Calculated properties

monoclinic AsLi2PS6 [Cm], biaxially strained by +1% in the (100) plane; PBE; theoretical bandgap: 1.36 eV
hexagonal ordered Mg0.2Cd0.8O [P63mc]; PBEsol; average volume per atom: 15.4 A^3/atom
monoclinic O8Ti3V [Cm], biaxially strained by -3% in the (001) plane; mBJ; largest on-site spin moment: 0.890 μ_B
W3Mo5N8 [P-6m2], at 2 GPa; PBEsol; average volume per atom: 9.8 A^3/atom
tetragonal BiFIn2 [P4/nmm]; r2SCAN+rVV10; DOS near EF (about ±0.2 eV): 0.256 states/eV per atom
tetragonal O4TiV [I-4m2], -1.2% uniaxial deformation along [001]; PBE; average volume per atom: 11.3 A^3/atom
orthorhombic Cu12SbSn3 [Pmm2]; r²SCAN; average volume per atom: 14.2 A^3/atom
orthorhombic AlAsBrCu [I212121]; PBE; formation energy from the elements: -0.30 eV per atom
orthorhombic LaO6Sr2Ta [Pmm2], 2 GPa; mBJ; theoretical bandgap: 4.13 eV
Cl6CrV, 2D form, +3% in-plane biaxial strain; r²SCAN; magnetic moment per atom: 0.62 μB per atom
monoclinic Ge2Ni3PdSi2 [Pm]; RPBE; DOS near EF (about ±0.2 eV): 0.339 states/eV per atom
rutile GeO2 [P42/mnm], biaxially strained by +0.5% in the (001) plane; PBEsol (remark: without LO-TO splitting); highest-frequency Γ mode without LO–TO splitting: 808 1/cm [experiment: unstrained GeO2 (rutile-type, P42/mnm): highest zone-centre phonon 873 cm⁻¹ (300 K, micro-Raman spectroscopy)]
orthorhombic AsClGa2 [Pmn21], biaxially strained by +1% in the (001) plane; PET-MAD-S 1.6 (machine-learned potential) (remark: without LO-TO splitting); highest-frequency Γ mode without LO–TO splitting: 293 1/cm
Bi3SbTe6, 2D form, +2.4% in-plane biaxial strain; HSE06; theoretical bandgap: 1.07 eV
orthorhombic ordered K0.5Na0.5BiHf2O6 [Pmm2], biaxially strained by -1% in the (100) plane; PBEsol; cell parameter a: 5.776 angstrom; unit-cell edge length b: 8.126 angstrom; c-axis lattice parameter: 5.831 angstrom; theoretical density: 8.410 g cm⁻³; mean nearest-neighbour distance: 2.094 angstrom; distance from oxygen to the closest atom in its first coordination shell: 1.988 angstrom
In2SeS [P-3m1]; PBE+D3(BJ); formation energy from the elements: -0.53 eV per atom
tetragonal Li3Mn [P4/mmm]; PBE; formation energy from the elements: 0.26 eV per atom
GeSi2N4 [Imma], +2.25% shear strain between [010] and [001]; MACE-MPA-0 (machine-learned potential); strain energy: 4.506 meV atom⁻¹; shear stress σs: 7.108 GPa
cubic FeMnPd6 [Fm-3m], biaxially strained by +1.5% in the (001) plane; PBEsol; DOS near EF (about ±0.2 eV): 0.760 states/eV per atom; largest on-site spin moment: 3.858 μ_B; strain energy: 3.625 meV atom⁻¹; avg. in-plane stress (+ = tension): 2.683 GPa
Sc4InN5 [R-3m]; r²SCAN; conduction-band effective mass: 0.42 m_0
hexagonal Al7Li [P-6m2]; PBEsol; theoretical density: 2.497 g cm⁻³; mean nearest-neighbour distance: 2.836 angstrom; cell parameter a: 2.839 angstrom; c-axis lattice parameter: 18.65 angstrom; mean Al-site bond distance (CN = 12): 2.846 angstrom
Ag, 2.5 GPa; vdW-DF; average volume per atom: 18.6 A^3/atom [experiment: Ag (Fm-3m) at ambient pressure: volume 17.06 Å³/atom (diffraction)]
orthorhombic perovskite AlO3Sc, biaxially strained by -1.5% in the (010) plane; PBEsol; strain energy: 5.918 meV atom⁻¹; avg. in-plane stress (+ = tension): -6.614 GPa
Ruddlesden-Popper Ba2SnO4 [I4/mmm], -2.4% biaxial strain in the (001) plane; rigid-ion Morse (force field) (remark: without LO-TO splitting); highest-frequency Γ mode without LO–TO splitting: 771 1/cm
TaVO5 [I4mm], at 8 GPa; PBE; average volume per atom: 16.2 A^3/atom [experiment: TaVO5 (Pnma) at ambient pressure: volume 16.19 Å³/atom (diffraction)]
orthorhombic AsCaIMg [Pmm2]; WC; formation energy from the elements: -0.99 eV per atom
monoclinic AuCoSe4 [P21/c], biaxially strained by -1% in the (001) plane; PBE; average volume per atom: 19.5 A^3/atom
W3MoS8 [Imm2], -1.5% uniaxial strain along [100]; LDA; average volume per atom: 16.8 A^3/atom
monoclinic ordered H2Mg0.5Zn0.5O2 [C2/m], +0.75% uniaxial deformation along [010]; PET-OMat-S+D3(BJ) (machine-learned potential) (remark: without LO-TO splitting); highest-frequency Γ mode without LO–TO splitting: 3743 1/cm
monoclinic IMn2P [Cm], -1% uniaxial deformation along [100]; PBE; theoretical lowest direct bandgap: 0.627 eV
tetragonal ordered Sr0.5Ba0.5ZrO3 [P4/mmm]; PBE0 (remark: doubtful: it includes the strain energy of another functional's geometry); total-energy difference E − E(ordered Amm2): 1.907 meV atom⁻¹
B1 CdS, biaxially strained by +4.5% in the (001) plane; MACE-MPA-0 (machine-learned potential); average volume per atom: 22.0 A^3/atom [experiment: unstrained CdS (F-43m): volume 24.81 Å³/atom (diffraction)]